L12-ordered CrPt₃; HSEsol; atomic volume 14.5 Å³ per atom; vs experiment: volume = 14.52 Å³/atom (diffraction)
scacchite (manganese chloride) (No. 166); r²SCAN0; E_form -1.84 eV/atom; vs experiment: formation enthalpy = -481 kJ/mol (trigonal, 298 K)
Re2Al (I4/mmm); r²SCAN+D4; atomic volume 14.1 Å³ per atom
thorium monosulfide (No. 225); r²SCAN, corrected for spin-orbit coupling; E_form -2.03 eV/atom; vs experiment: formation enthalpy = -94.5 kcal/mol (single crystal, 298 K)